Benchmark for C24H20Cl2O2 (P-1)

Volume. Calculations give 9.62 Å³/atom with r2SCAN+rVV10. In the lab it is 10.53 Å³/atom (293 K, diffraction).